Computed values

crystal & symmetry & system & theory & remark & result & experiment \\
\hline
InGa2AlO6 & R-3 & at 10 GPa & r2SCAN & - & (V − V$_{0}$)/V$_{0}$ -4.752 % & - \\
As4Se4Br3Cl & Cm & - & rVV10 & without LO-TO splitting & highest optical phonon frequency at Γ 256 cm-1 & - \\
BeCd$_{3}$Se$_{4}$ (beryllium cadmium selenide) & I$\bar{4}$2m, #121 & - & HSE06 & - & minimum optical phonon frequency ω$_{min}$ at the Γ point (imaginary modes negative) 54.29 cm-1 & - \\
Cd$_{4}$SSe$_{2}$Te & R3m, #160 & (10$\bar{1}$0) biaxial strain, ε = +1% & HSE06 & - & calculated energy band gap 0.72 eV & - \\
intermetallic Be$_{2}$Zn & Fd$\bar{3}$m, #227 & - & PBEsol & - & minimum optical phonon frequency ω$_{min}$ at the Γ point (imaginary modes negative) 163.8 cm-1; electron-phonon coupling strength λ 0.261; electron mean free path at 300 K 17.95 nm & - \\
bcc V & - & R$\bar{3}$m starting geometry & N12-SX & - & mean atomic volume 13.2 A^3/atom & volume = 13.72 Å³/atom (diffraction) \\
La4S2TeSeH4 & C2/m & - & r2SCAN+D3(BJ)-ATM & - & minimum optical phonon frequency ω$_{min}$ at the Γ point (imaginary modes negative) 83.39 cm-1; mean high-frequency relative permittivity 7.366; direction-averaged n(0) 2.714 & - \\
Sc2ZrIn & P4/mmm & - & HSE06 & - & minimum optical phonon frequency ω$_{min}$ at the Γ point (imaginary modes negative) 111.7 cm-1 & - \\
B$_{2}$NP & I$\bar{4}$2d, #122 & pressure: 3 GPa & r2SCAN & - & a-axis lattice constant 4.099 angstrom; c 8.089 angstrom; crystal density 3.255 g/cm³; mean NN distance 1.708 angstrom; min. B–1NN distance 1.636 angstrom; first-shell B bond distance (max.) 1.636 angstrom & - \\
SnSi$_{3}$CGe$_{3}$ & P3m1, #156 & - & r2SCAN & - & calculated energy band gap 0.00 eV & - \\
Hg3ZnSTe3 & R3m & +2.4% biaxial strain in the (11-20) plane & HSE06 & - & calculated energy band gap 0.38 eV & - \\
WNbSe$_{2}$Te$_{2}$ & P3m1, #156 & - & rVV10 & - & formation energy from the elements -0.37 eV per atom & - \\
wurtzite CdTe & P6$_{3}$mc, #186 & - & PBEsol & - & calculated energy band gap 0.69 eV & CdTe (wurtzite, P63mc): band gap = 1.53 eV (nanostructure, micro-photoluminescence) \\
Ca$_{2}$CdH$_{6}$ (calcium cadmium hydride) & Fm$\bar{3}$m, #225 & - & r2SCAN & without LO-TO splitting & highest optical phonon frequency at Γ 1384 cm-1 & - \\
Ba₂AuN & R3m & - & TPSSh & - & calculated smallest valence-to-conduction band gap at the same k-point 1.321 eV & - \\
CdSb-type ZnAs & - & pressure: 12 GPa & mBJ & - & calculated energy band gap 0.80 eV & ZnAs (Pbca) at ambient pressure: band gap = 0.9 eV (diffuse reflectance) \\
Au$_{3}$B$_{2}$ (gold boride) & R$\bar{3}$c, #167 & - & HISS+SOC & - & electronic DOS in a window of about ±0.2 eV centered on the Fermi energy 0.218 states/eV per atom & - \\
TiWSiGe$_{3}$ & Cm, #8 & - & PBEsol & - & formation energy from the elements -0.28 eV per atom & - \\
BaSrCdAs$_{2}$ (barium strontium cadmium arsenide) & Cmc2$_{1}$, #36 & (001) biaxial strain, ε = -3% & HSEsol & - & minimum optical phonon frequency ω$_{min}$ at the Γ point (imaginary modes negative) 63.85 cm-1 & - \\
SrHgF4 & P4/mmm & on the lattice of CaHgF4 & HSE06+BSE & - & E$_{b}$ (lowest direct exciton) 1.366 eV; reflectivity R(λ = 589 nm) 6.709 %; 589 nm refractive index 1.699 & - \\
intermetallic IrIn$_{6}$ & P4/mmm, #123 & - & r2SCAN+SOC & - & calculated energy band gap 0.00 eV & - \\
CuAuSn & I4/mmm & +1% biaxial strain in the (001) plane & r2SCAN & - & calculated energy band gap 0.00 eV & - \\
intermetallic NbRh$_{2}$Zn & I4/mmm, #139 & - & SCAN+rVV10 & - & electronic DOS in a window of about ±0.2 eV centered on the Fermi energy 0.326 states/eV per atom; mean Fermi speed 6.334 10⁵ m/s & - \\
AuAsO$_{4}$ & C2/c, #15 & - & rVV10 & doubtful: it relaxed to a cell whose proportions differ from the given one's by over 8% & formation energy from the elements -0.78 eV per atom & - \\
intermetallic La$_{2}$Pd$_{3}$NiAl$_{2}$ & P3m1, #156 & - & PET-OMat-S (machine-learned potential) & without LO-TO splitting & highest optical phonon frequency at Γ 281 cm-1 & - \\
PbWO3 & Pm-3m & - & HSE12 & - & mean atomic volume 12.6 A^3/atom & - \\
TiZrHf$_{2}$S$_{4}$Se$_{4}$ & C2/m, #12 & - & optB88-vdW & - & formation energy from the elements -1.57 eV per atom & - \\
NiCu$_{2}$SiO$_{4}$ & P2/m, #10 & under uniaxial strain of -0.8% in the [001] direction & evGW0@r2SCAN & - & calculated energy band gap 2.83 eV & - \\
intermetallic BaZn$_{2}$InSn & I$\bar{4}$m2, #119 & - & PET-MAD-S 1.6 (machine-learned potential) & - & mean atomic volume 25.2 A^3/atom & - \\
Cd$_{3}$ZnTe$_{4}$ (cadmium zinc telluride) & Amm2, #38 & +3% axial strain along [100] at fixed cross-section & HSE06 & - & mean NN distance 2.779 angstrom; min. Te–1NN distance 2.705 angstrom; first-shell Te bond distance (max.) 2.872 angstrom & - \\
Sc$_{2}$CrN$_{3}$ (scandium chromium nitride) & I4/mmm, #139 & - & PBEsol+DMFT & not the ground state & calculated energy band gap 0.38 eV & - \\
Sb$_{4}$Se$_{4}$BrCl$_{3}$ & P3m1, #156 & under uniaxial strain of -1.2% in the [1$\bar{1}$00] direction & r2SCAN0 & - & calculated smallest valence-to-conduction band gap at the same k-point 2.244 eV & - \\